a learned potential, on a structure that the potential relaxed and DFT didn't gives Zr2As (I4/mmm) a volume after relaxation with a machine-learning interatomic potential instead of DFT of 19.31 A^3/atom, an energy of formation ΔE_f from a machine-learned interatomic potential at the geometry optimized with that potential rather than DFT of -0.997 eV atom⁻¹ and a MLIP energy above competing phases (MLIP-relaxed structure, no DFT relaxation) of 51 meV per atom.

a learned potential, on a structure that the potential relaxed and DFT didn't gives Ca7La16BeSn8O48 (P1) a volume after relaxation with a machine-learning interatomic potential instead of DFT of 14.00 A^3/atom, an energy of formation ΔE_f from a machine-learned interatomic potential at the geometry optimized with that potential rather than DFT of -3.186 eV atom⁻¹ and a MLIP energy above competing phases (MLIP-relaxed structure, no DFT relaxation) of 26 meV per atom.

a learned potential, on a structure that the potential relaxed and DFT didn't predicts that Cu17S8 (P-1) has a volume after relaxation with a machine-learning interatomic potential instead of DFT of 15.55 A^3/atom, an energy of formation ΔE_f from a machine-learned interatomic potential at the geometry optimized with that potential rather than DFT of -0.174 eV atom⁻¹ and a MLIP energy above competing phases (MLIP-relaxed structure, no DFT relaxation) of 59 meV per atom.

a learned potential, on a structure that the potential relaxed and DFT didn't gives BaNi2Ge (I4/mcm) a volume after relaxation with a machine-learning interatomic potential instead of DFT of 23.29 A^3/atom, an energy of formation ΔE_f from a machine-learned interatomic potential at the geometry optimized with that potential rather than DFT of -0.169 eV atom⁻¹ and a MLIP energy above competing phases (MLIP-relaxed structure, no DFT relaxation) of 249 meV per atom.

a learned potential, on a structure that the potential relaxed and DFT didn't predicts that Y7Co12Ni4 (P-43m) has a volume after relaxation with a machine-learning interatomic potential instead of DFT of 15.64 A^3/atom, an energy of formation ΔE_f from a machine-learned interatomic potential at the geometry optimized with that potential rather than DFT of -0.184 eV atom⁻¹ and a MLIP energy above competing phases (MLIP-relaxed structure, no DFT relaxation) of 72 meV per atom.

a learned potential, on a structure that the potential relaxed and DFT didn't gives Li2SrBr4 (Imma) a volume after relaxation with a machine-learning interatomic potential instead of DFT of 28.25 A^3/atom, an energy of formation ΔE_f from a machine-learned interatomic potential at the geometry optimized with that potential rather than DFT of -2.026 eV atom⁻¹ and a MLIP energy above competing phases (MLIP-relaxed structure, no DFT relaxation) of 55 meV per atom.

a learned potential, on a structure that the potential relaxed and DFT didn't predicts that Nb2CTeSe (P3m1) has a volume after relaxation with a machine-learning interatomic potential instead of DFT of 18.15 A^3/atom, an energy of formation ΔE_f from a machine-learned interatomic potential at the geometry optimized with that potential rather than DFT of -0.774 eV atom⁻¹ and a MLIP energy above competing phases (MLIP-relaxed structure, no DFT relaxation) of -1 meV per atom.

a learned potential, on a structure that the potential relaxed and DFT didn't gives La2Y7Al7O24 (P-1) a volume after relaxation with a machine-learning interatomic potential instead of DFT of 10.85 A^3/atom, an energy of formation ΔE_f from a machine-learned interatomic potential at the geometry optimized with that potential rather than DFT of -3.723 eV atom⁻¹ and a MLIP energy above competing phases (MLIP-relaxed structure, no DFT relaxation) of 86 meV per atom.

a learned potential, on a structure that the potential relaxed and DFT didn't gives LuNbNi6 (P-6m2) a volume after relaxation with a machine-learning interatomic potential instead of DFT of 12.69 A^3/atom, an energy of formation ΔE_f from a machine-learned interatomic potential at the geometry optimized with that potential rather than DFT of -0.324 eV atom⁻¹ and a MLIP energy above competing phases (MLIP-relaxed structure, no DFT relaxation) of 41 meV per atom.

a learned potential, on a structure that the potential relaxed and DFT didn't predicts that ZrTe (P-3m1) has a volume after relaxation with a machine-learning interatomic potential instead of DFT of 25.06 A^3/atom, an energy of formation ΔE_f from a machine-learned interatomic potential at the geometry optimized with that potential rather than DFT of -0.912 eV atom⁻¹ and a MLIP energy above competing phases (MLIP-relaxed structure, no DFT relaxation) of 160 meV per atom. Experiment gives ZrTe (P-6m2) a volume of 23.68 Å³/atom (diffraction).

a learned potential, on a structure that the potential relaxed and DFT didn't predicts that Ti3SiB5 (P-3m1) has a volume after relaxation with a machine-learning interatomic potential instead of DFT of 9.60 A^3/atom, an energy of formation ΔE_f from a machine-learned interatomic potential at the geometry optimized with that potential rather than DFT of -0.883 eV atom⁻¹ and a MLIP energy above competing phases (MLIP-relaxed structure, no DFT relaxation) of 74 meV per atom.

a learned potential, on a structure that the potential relaxed and DFT didn't predicts that Ni4AlGe3 (R3) has a volume after relaxation with a machine-learning interatomic potential instead of DFT of 12.40 A^3/atom, an energy of formation ΔE_f from a machine-learned interatomic potential at the geometry optimized with that potential rather than DFT of -0.333 eV atom⁻¹ and a MLIP energy above competing phases (MLIP-relaxed structure, no DFT relaxation) of 80 meV per atom.

a learned potential, on a structure that the potential relaxed and DFT didn't predicts that Ga3O4 (Cm) has a volume after relaxation with a machine-learning interatomic potential instead of DFT of 11.73 A^3/atom, an energy of formation ΔE_f from a machine-learned interatomic potential at the geometry optimized with that potential rather than DFT of -2.023 eV atom⁻¹ and a MLIP energy above competing phases (MLIP-relaxed structure, no DFT relaxation) of 147 meV per atom.

a learned potential, on a structure that the potential relaxed and DFT didn't predicts that NaIn2VN4 (P3121) has a volume after relaxation with a machine-learning interatomic potential instead of DFT of 14.22 A^3/atom, an energy of formation ΔE_f from a machine-learned interatomic potential at the geometry optimized with that potential rather than DFT of -0.228 eV atom⁻¹ and a MLIP energy above competing phases (MLIP-relaxed structure, no DFT relaxation) of 134 meV per atom.

a learned potential, on a structure that the potential relaxed and DFT didn't predicts that Ag3Ta4Se9 (R3m) has a volume after relaxation with a machine-learning interatomic potential instead of DFT of 21.43 A^3/atom, an energy of formation ΔE_f from a machine-learned interatomic potential at the geometry optimized with that potential rather than DFT of -0.634 eV atom⁻¹ and a MLIP energy above competing phases (MLIP-relaxed structure, no DFT relaxation) of 104 meV per atom.

a learned potential, on a structure that the potential relaxed and DFT didn't predicts that La3Al2N3 (I4/mmm) has a volume after relaxation with a machine-learning interatomic potential instead of DFT of 17.99 A^3/atom, an energy of formation ΔE_f from a machine-learned interatomic potential at the geometry optimized with that potential rather than DFT of -1.100 eV atom⁻¹ and a MLIP energy above competing phases (MLIP-relaxed structure, no DFT relaxation) of 153 meV per atom.

a learned potential, on a structure that the potential relaxed and DFT didn't gives La4Cu3WO12 (R-3c) a volume after relaxation with a machine-learning interatomic potential instead of DFT of 12.38 A^3/atom, an energy of formation ΔE_f from a machine-learned interatomic potential at the geometry optimized with that potential rather than DFT of -2.591 eV atom⁻¹ and a MLIP energy above competing phases (MLIP-relaxed structure, no DFT relaxation) of 63 meV per atom.

a learned potential, on a structure that the potential relaxed and DFT didn't gives LiGdPd14S16 (Cm) a volume after relaxation with a machine-learning interatomic potential instead of DFT of 17.33 A^3/atom, an energy of formation ΔE_f from a machine-learned interatomic potential at the geometry optimized with that potential rather than DFT of -0.590 eV atom⁻¹ and a MLIP energy above competing phases (MLIP-relaxed structure, no DFT relaxation) of 63 meV per atom.

a learned potential, on a structure that the potential relaxed and DFT didn't gives Bi4Rh6O19 (I23) a volume after relaxation with a machine-learning interatomic potential instead of DFT of 11.60 A^3/atom, an energy of formation ΔE_f from a machine-learned interatomic potential at the geometry optimized with that potential rather than DFT of -0.842 eV atom⁻¹ and a MLIP energy above competing phases (MLIP-relaxed structure, no DFT relaxation) of 122 meV per atom.

a learned potential, on a structure that the potential relaxed and DFT didn't gives K2Si4O9 (P-1) a volume after relaxation with a machine-learning interatomic potential instead of DFT of 16.68 A^3/atom, an energy of formation ΔE_f from a machine-learned interatomic potential at the geometry optimized with that potential rather than DFT of -2.982 eV atom⁻¹ and a MLIP energy above competing phases (MLIP-relaxed structure, no DFT relaxation) of 29 meV per atom. Measurements on K2Si4O9 (P63/m) find a volume of 12.00 Å³/atom (diffraction). Measurements on K2Si4O9 (triclinic, P-1) find a formation enthalpy of -4315.8 kJ/mol, or -2.982 eV/atom (298 K).

a learned potential, on a structure that the potential relaxed and DFT didn't gives RbInMo8O16 (P-1) a volume after relaxation with a machine-learning interatomic potential instead of DFT of 13.41 A^3/atom, an energy of formation ΔE_f from a machine-learned interatomic potential at the geometry optimized with that potential rather than DFT of -1.893 eV atom⁻¹ and a MLIP energy above competing phases (MLIP-relaxed structure, no DFT relaxation) of 55 meV per atom.

a learned potential, on a structure that the potential relaxed and DFT didn't predicts that Na8Ca2Zr26N39 (P1) has a volume after relaxation with a machine-learning interatomic potential instead of DFT of 13.37 A^3/atom, an energy of formation ΔE_f from a machine-learned interatomic potential at the geometry optimized with that potential rather than DFT of -1.512 eV atom⁻¹ and a MLIP energy above competing phases (MLIP-relaxed structure, no DFT relaxation) of 47 meV per atom.

a learned potential, on a structure that the potential relaxed and DFT didn't gives Ti4Mo3PtB8 (Pmmm) a volume after relaxation with a machine-learning interatomic potential instead of DFT of 10.21 A^3/atom, an energy of formation ΔE_f from a machine-learned interatomic potential at the geometry optimized with that potential rather than DFT of -0.806 eV atom⁻¹ and a MLIP energy above competing phases (MLIP-relaxed structure, no DFT relaxation) of 35 meV per atom.

a learned potential, on a structure that the potential relaxed and DFT didn't gives Ba2NiGe2 (C2/m) a volume after relaxation with a machine-learning interatomic potential instead of DFT of 28.69 A^3/atom, an energy of formation ΔE_f from a machine-learned interatomic potential at the geometry optimized with that potential rather than DFT of -0.511 eV atom⁻¹ and a MLIP energy above competing phases (MLIP-relaxed structure, no DFT relaxation) of 84 meV per atom.

a learned potential, on a structure that the potential relaxed and DFT didn't predicts that Sc2V2C3 (C2/m) has a volume after relaxation with a machine-learning interatomic potential instead of DFT of 12.20 A^3/atom, an energy of formation ΔE_f from a machine-learned interatomic potential at the geometry optimized with that potential rather than DFT of -0.567 eV atom⁻¹ and a MLIP energy above competing phases (MLIP-relaxed structure, no DFT relaxation) of 45 meV per atom.

a learned potential, on a structure that the potential relaxed and DFT didn't predicts that HfWC2 (R3m) has a volume after relaxation with a machine-learning interatomic potential instead of DFT of 11.34 A^3/atom, an energy of formation ΔE_f from a machine-learned interatomic potential at the geometry optimized with that potential rather than DFT of -0.539 eV atom⁻¹ and a MLIP energy above competing phases (MLIP-relaxed structure, no DFT relaxation) of 110 meV per atom.

a learned potential, on a structure that the potential relaxed and DFT didn't predicts that Li31GdCO7Cl16 (P1) has a volume after relaxation with a machine-learning interatomic potential instead of DFT of 13.76 A^3/atom, an energy of formation ΔE_f from a machine-learned interatomic potential at the geometry optimized with that potential rather than DFT of -1.936 eV atom⁻¹ and a MLIP energy above competing phases (MLIP-relaxed structure, no DFT relaxation) of 82 meV per atom.

a learned potential, on a structure that the potential relaxed and DFT didn't predicts that Fe3Pt2Ga (P2/m) has a volume after relaxation with a machine-learning interatomic potential instead of DFT of 13.31 A^3/atom, an energy of formation ΔE_f from a machine-learned interatomic potential at the geometry optimized with that potential rather than DFT of -0.281 eV atom⁻¹ and a MLIP energy above competing phases (MLIP-relaxed structure, no DFT relaxation) of 62 meV per atom.

a learned potential, on a structure that the potential relaxed and DFT didn't predicts that MgIr2Sn2Ge2 (R-3m) has a volume after relaxation with a machine-learning interatomic potential instead of DFT of 17.70 A^3/atom, an energy of formation ΔE_f from a machine-learned interatomic potential at the geometry optimized with that potential rather than DFT of -0.205 eV atom⁻¹ and a MLIP energy above competing phases (MLIP-relaxed structure, no DFT relaxation) of 165 meV per atom.